Simulation summary

Sr3Ca3As4P2 (P-62m), neutral As-on-P antisite, 36-atom cell, from the pure elements; GGA-PBEsol; defect formation enthalpy ΔHf: 0.0 eV
beta-MgMoO4; HSE (remark: doubtful: it includes the strain energy of another functional's geometry); ΔHf: -2.3 eV atom⁻¹ [measured: formation enthalpy = -2.466 eV/atom (298 K, EMF)]
Sc2TaNbO8 (scandium tantalum niobium oxide) (Immm); r²SCAN; conduction-band effective mass: 0.96 m₀
Sr2CuO2ClI (I4mm), neutral missing oxygen atom (V_O), 35-atom simulation cell; r²SCAN; maximum host-atom displacement: 0.180 angstrom
Al6PAs5 (P-4m2), neutral missing arsenic atom (V_As) (site 1 of 3), 48-site supercell, all Δμ = 0 relative to the elemental phases; GGA-PBEsol; defect formation enthalpy ΔHf: 3.9 eV
intermetallic Co2Pt (I4/mmm); GGA-PBEsol; ΔHf: 0.0 eV atom⁻¹
InSnI3 (indium tin iodide) (C2/m), (110) surface plane, 4.3 Å thick film; GGA-PBEsol; ionization potential (IP): 5.6 eV
CsRbNa2S2 (cesium rubidium sodium sulfide) (P4mm), neutral missing sulfur atom (V_S) (site 1 of 2), 48-site supercell, all Δμ = 0 relative to the elemental phases; HSE (remark: doubtful: it includes the strain energy of another functional's geometry); defect formation enthalpy ΔHf: 4.3 eV
MgSb2F8, neutral missing fluorine atom (V_F) (site 3 of 3) in a sheet, 33-atom simulation cell; r²SCAN+D3(BJ)-ATM (remark: doubtful); ionization potential (IP): 5.0 eV
CdAs2 (cadmium arsenide) (Pna21), (100) surface plane, 10.3 Å thick film; GGA-PBEsol; electron affinity χ: 3.6 eV
Ni3PtO8 (P-3m1); vdW-DF-C09; ΔHf: -1.0 eV atom⁻¹
Ta3NbC4 (tantalum niobium carbide) (R-3m), titanium on the tantalum site (Ti_Ta) (site 3 of 3), doped with 5.56% titanium; r²SCAN+SOC; N(E) within ~0.4 eV of EF: 0.317 states/eV per atom
(110)-oriented intermetallic Fe2CoPtNi2 surface (P4mm), 5.5 Å thick film; HISS; N(E) within ~0.2 eV of EF: 0.223 states/eV per atom; maximum local spin moment: 3.373 Bohr magnetons
intermetallic Y4Sn3 (I-43d), neutral missing yttrium atom (V_Y), Y-rich case, periodic cell with 28 atoms; r²SCAN+SOC (remark: doubtful: it includes the strain energy of another functional's geometry); defect formation enthalpy ΔHf: 3.2 eV
PdNi3GeSi3 (R3); WC (remark: doubtful: the average over energy may be far from the value at the Fermi level itself, and can even change the other way); N(E) within ~0.4 eV of EF: 0.401 states/eV per atom
CuWO4 (copper tungsten oxide) (P21/c); r²SCAN+D3(BJ) (remark: not the ground state); maximum local spin moment: 0.691 Bohr magnetons [measured: CuWO4 (triclinic cuproscheelite, P-1): ordered moment = 0.67 μB (for Cu)]
MnCo2Si (manganese cobalt silicide) (P4/mmm), neutral missing cobalt atom (V_Co), 32-site supercell, all Δμ = 0 relative to the elemental phases; PET-OMat-S (machine-learned potential); defect formation enthalpy ΔHf: 1.3 eV
SrCa4S5 (strontium calcium sulfide) (C2/m), (010) surface plane, 8.1 Å thick film; HISS; theoretical bandgap energy: 3.6 eV
intermetallic FeIr5In4 (P4/mmm); r²SCAN (remark: without LO-TO splitting); highest optical phonon frequency at Γ: 259 cm^-1
YSc4GaN6 (yttrium scandium gallium nitride) (P2/m), neutral missing nitrogen atom (V_N) (site 4 of 4), 24-site supercell, all Δμ = 0 relative to the elemental phases; PET-OMAD-S+D3(BJ) (machine-learned potential); defect formation enthalpy ΔHf: 4.4 eV
LaRu2AlInB (P4mm); OFR2; N(E) within ~0.4 eV of EF: 0.395 states/eV per atom
(001)-oriented Sn2GeSi surface (P21/m), 14.0-Å-thick slab passivated with hydrogen; HSE12s; ionization potential (IP): 4.8 eV
intermetallic Pt2Ni3 (Pm); HSE; theoretical bandgap energy: 0.0 eV
Y2NiGe, (010) film, about 8 Å thick (on the ordered crystal's own axes); optB88-vdW; N(E) within ~0.2 eV of EF: 0.525 states/eV per atom